Volume: theory against experiment

ThIn (Pbcm)
- measured: 29.22 Å³/atom (diffraction)
- calculated, r2SCAN: 29.5 Å³/atom

C18H16Cl2N2O10 (P-1)
- measured: 10.48 Å³/atom (136 K, diffraction)
- calculated, r2SCAN+rVV10: 9.9 Å³/atom

VSn2 (Fddd)
- measured: 20.24 Å³/atom (diffraction)
- calculated, PBEsol: 19.64 Å³/atom
- calculated, HSE06: 19.81 Å³/atom
- calculated, r2SCAN: 20.15 Å³/atom
- calculated, PBE: 20.52 Å³/atom
- calculated, PET-OMat-S (machine-learned potential): 20.49 Å³/atom
- calculated, SevenNet-l3i5 (machine-learned potential): 20.55 Å³/atom
- calculated, BEEF-vdW: 20.72 Å³/atom
- calculated, HSEsol: 19.26 Å³/atom

KAg3Te2 (C2/m)
- measured: 27.66 Å³/atom (diffraction)
- calculated, HSEsol: 27.17 Å³/atom
- calculated, r2SCAN+rVV10: 27.08 Å³/atom
- calculated, PET-OMat-S+D3(BJ) (machine-learned potential): 26.47 Å³/atom
- calculated, r2SCAN: 27.99 Å³/atom
- calculated, PET-MAD-S 1.6+D3(BJ) (machine-learned potential): 26.9 Å³/atom
- calculated, PBEsol: 26.57 Å³/atom

K2Hf3OF12 (R-3m)
- measured: 13.51 Å³/atom (293 K, diffraction)
- calculated, r2SCAN: 13.47 Å³/atom

CoNb2O6 (Pbcn)
- measured: 11.32 Å³/atom (diffraction)
- calculated, HSE06: 11.34 Å³/atom
- calculated, HSEsol: 11.03 Å³/atom
- calculated, r2SCAN: 11.29 Å³/atom
- calculated, BLYP: 11.95 Å³/atom
- calculated, r2SCANh: 11.26 Å³/atom
- calculated, B3LYP: 11.67 Å³/atom
- calculated, PBE0: 11.34 Å³/atom
- calculated, PBE: 11.53 Å³/atom

NbIrSi (Pnma)
- measured: 14.76 Å³/atom (diffraction)
- calculated, HSE12s: 14.53 Å³/atom
- calculated, MS1: 14.66 Å³/atom
- calculated, HSE06: 14.62 Å³/atom
- calculated, PET-OMAD-S (machine-learned potential): 14.64 Å³/atom
- calculated, r2SCAN: 14.8 Å³/atom
- calculated, PBE: 15.01 Å³/atom
- calculated, PET-OMat-S (machine-learned potential): 15.07 Å³/atom
- calculated, PBEsol: 14.62 Å³/atom

Cs3Zr7BCl20 (R-3c)
- measured: 26.29 Å³/atom (diffraction)
- calculated, r2SCAN+rVV10: 25.89 Å³/atom